Calculated properties

Calculations on KAgAu₂Se₂ in C2/m, #12 with r2SCAN yield a static ε_r of 11.2.

Calculations on AsRhF6 in R-3 with PBEsol (remark: without LO-TO splitting) yield a maximum zone-center phonon frequency (no LO-TO splitting) of 527 cm⁻¹.

With PBEsol, we obtain for Ba2SrCa in P4mm (remark: doubtful) a ρ(300 K) of 92.0 micro-ohm cm.

Calculations on Cd₂ScIn₃O₈ in R3̄m, #166 with PBEsol yield a formation energy per atom of -1.83 eV per atom.

With r2SCAN, we obtain for NaRhF₆ in R3̄, #148 (remark: doubtful) a unit-cell parameter a of 5.140 Å and a lattice parameter c of 14.72 Å. In experiments on NaRhF6 (R-3), a = 5.24, c = 14.62 Å (powder XRD).

Calculations on Sr₂Pb₂Ge₂Sb₃As in Cm, #8 with LDA (remark: doubtful: it includes the strain energy of another functional's geometry) yield a ΔH_mix relative to Sr₂Ge₄Sb₃As (Cm) and Sr₂Pb₄Sb₃As (Cm) of 23.69 meV/atom.

With r2SCAN, we obtain for Ru₂AlSi in Fm3̄m, #225 (+1% uniaxial strain parallel to [110]) a V/N of 12.7 Å3/atom.

Calculations on GaAl₂BSb₄ in Pmm2, #25 with PET-OMat-S (machine-learned potential) yield a B_0 of 54 GPa.

With HSE06+D3(BJ), we obtain for Hg₃GeO₄ in P1, #1 a B_0 of 40 GPa.

With PBEsol, we obtain for Ba2In2O5 in I-42m a static ε_r of 16.2.

With HISS, we obtain for Hf₄ZnN₂S in P6̄m2, #187 a theoretical energy gap of 0.00 eV.

Calculations on AgPt₂Zn in I4̄m2, #119 with TM yield a formation energy per atom of -0.16 eV per atom.

Calculations on Ti₄NbCo in P4/mmm, #123 ([001], [100] shear strain component = +2.25%) with HSE06 yield a near-Fermi-level density of states (DOS, window half-width ≈ 0.2 eV) of 0.756 states/eV per atom, an electron spin polarization in an energy window around E_F of -9.46 %, a maximum local spin moment of 1.683 μ_B, a strain-induced change in total energy of 1.946 meV/atom and a shearing stress (τ) of 1.704 GPa.

With PBEsol, we obtain for Sc2Se2Te in Immm (remark: without LO-TO splitting) a maximum zone-center phonon frequency (no LO-TO splitting) of 253 cm⁻¹.

Calculations on GdNiAs in P6₃/mmc, #194 with SevenNet-0 (machine-learned potential) yield a lowest optical-branch frequency at the BZ center (negative for an imaginary mode) of 39.42 cm⁻¹.

Calculations on ScZr₃Sn₂ in P4̄m2, #115 with MACE-MPA-0 (machine-learned potential) yield a V/N of 23.0 Å3/atom.

Calculations on K₆OPo₂ in P3̄m1, #164 with MS-B86bl yield a directionally averaged hole effective mass (harmonic mean) of 1.139 m_e.

Calculations on Sn2PbSi in P-6m2 with LDA yield a V/N of 30.1 Å3/atom.

With BEEF-vdW, we obtain for TiPt₅ in Cmmm, #65 a near-Fermi-level density of states (DOS, window half-width ≈ 0.2 eV) of 0.856 states/eV per atom.

Calculations on RbLiTe in P6̄m2, #187 with PBEsol yield a B_0 of 19 GPa.

With OFR2, we obtain for SrPt₃P in P4mm, #99 a near-Fermi-level density of states (DOS, window half-width ≈ 0.2 eV) of 0.576 states/eV per atom.

With DSH, we obtain for AlN in R3m, #160 (-1.6% uniaxial strain parallel to [0001]) a theoretical direct band gap of 6.450 eV. Experimentally, AlN (F-43m) has a smallest direct gap of 5.93 eV (film, spectroscopic ellipsometry).

With WC, we obtain for Cu₂SnO₂ in C2/c, #15 an electron effective mass of 0.34 m_e.

With r2SCAN, we obtain for Ti6Cd2Cu in Fmmm a D_calc of 6.191 g/cm^3, a mean distance to the closest neighbouring atom of 2.777 Å, a unit-cell parameter a of 3.976 Å, a length of lattice vector b of 11.95 Å, a lattice parameter c of 13.00 Å and a mean separation ⟨d⟩ between cadmium and its 12 closest neighbors of 2.962 Å.

Calculations on TaN in P6̄2m, #189 with HSE06 yield a lowest optical-branch frequency at the BZ center (negative for an imaginary mode) of 154.0 cm⁻¹.

With rev-vdW-DF2, we obtain for YAgTe₂ in P4̄2₁m, #113 (remark: doubtful: it includes the strain energy of another functional's geometry) a formation energy per atom of -0.92 eV per atom.

With CAM-B3LYP, we obtain for Ba₂AgAuO₄ in C2/m, #12 (in the unit cell of Sr₂AgAuO₄) a theoretical energy gap of 5.83 eV.

With r2SCAN, we obtain for TaNb₂ in Cmmm, #65 a ρ(300 K) of 22.8 micro-ohm cm.

Calculations on SrPH in R3m, #160 with WC yield a V/N of 20.0 Å3/atom.

Calculations on KTlS in P21/m with PBEsol yield a formation energy per atom of -0.73 eV per atom.

With optPBE-vdW, we obtain for IrNiCu4 in P4/mmm a near-Fermi-level density of states (DOS, window half-width ≈ 0.4 eV) of 0.878 states/eV per atom.

With HISS, we obtain for Ge₅S₄Se in I4/mmm, #139 a theoretical energy gap of 0.43 eV.